formula	symmetry	system	functional	result	experiment
cubic BaO3Zr	-	-	DFT-PBE	lowest zone-centre optic mode frequency (negative when imaginary) 93.98 cm-1	-
Cd2HgS2Se	P3m1	+1.6% biaxial strain in the (0001) plane, other dimensions held	DFT-r2SCAN	lowest zone-centre optic mode frequency (negative when imaginary) 24.99 cm-1	-
Cs2HfI6	Fm-3m	(110) plane strained biaxially by +2%	PET-OMAD-S (machine-learned potential)	lowest zone-centre optic mode frequency (negative when imaginary) 10.70 cm-1	-
Pb2SSe	P4/mmm	+1% uniaxial strain along [001]	MACE-MPA-0 (machine-learned potential)	lowest zone-centre optic mode frequency (negative when imaginary) -54.89 cm-1	-
Pb3Ru4Si	R3	-	PET-OMat-S (machine-learned potential)	lowest zone-centre optic mode frequency (negative when imaginary) 51.95 cm-1	-
La2S2Te	I4/mmm	at a pressure of 4 GPa	DFT-PBEsol	lowest zone-centre optic mode frequency (negative when imaginary) 54.78 cm-1	-
Ge3Si	P3m1	-1.5% biaxial strain in the (0001) plane	PET-OMat-S (machine-learned potential)	lowest zone-centre optic mode frequency (negative when imaginary) 52.22 cm-1	-
Ba2O9SrZr3	P-3m1	-	MACE-MPA-0 (machine-learned potential)	lowest zone-centre optic mode frequency (negative when imaginary) -107.2 cm-1	-
4H-CSi	P63mc	uniaxial [0001] strain of +3%, laterally clamped	DFT-r2SCAN	lowest zone-centre optic mode frequency (negative when imaginary) 198.8 cm-1; average electronic part of the relative permittivity 6.726; directionally averaged long-wavelength refractive index 2.594; extraordinary minus ordinary refractive index 0.097	CSi (4-layer polytype, P63mc): size of the birefringence = 0.0543 (doped, at 584 nm, interference fringes in a prism); unstrained CSi (4-layer polytype, P63mc): electronic permittivity = 6.56 (in the basal plane, long-wavelength limit of Cauchy fit to measured indices); unstrained CSi (4H, P63mc): refractive index = 2.7
AuSi3Sr	I4mm	(001) plane strained biaxially by +1.5%	PET-OMAD-S (machine-learned potential)	lowest zone-centre optic mode frequency (negative when imaginary) 96.20 cm-1	-
ZrTiO4	I-4m2	-3% biaxial strain in the (001) plane	rigid-ion Morse (force field)	lowest zone-centre optic mode frequency (negative when imaginary) 222.7 cm-1	-
HgZnSeTe	R3m	-	DFT-PBE	lowest zone-centre optic mode frequency (negative when imaginary) 22.80 cm-1	-
SeSn	-	nanosheet	DFT-PBE	lowest zone-centre optic mode frequency (negative when imaginary) 148.2 cm-1	-
HfO4Zr	P-4m2	uniaxial [110] strain of +1.2%	DFT-PBE	lowest zone-centre optic mode frequency (negative when imaginary) 30.61 cm-1; average electronic part of the relative permittivity 5.264	-
BeO4Te	I-4	sheared by +3.6% between the [100] and [001] axes	DFT-PBEsol	lowest zone-centre optic mode frequency (negative when imaginary) 150.1 cm-1; average electronic part of the relative permittivity 3.130; directionally averaged long-wavelength refractive index 1.769	-
Al2N5Sc3	Immm	-	MACE-MPA-0 (machine-learned potential)	lowest zone-centre optic mode frequency (negative when imaginary) -72.32 cm-1	-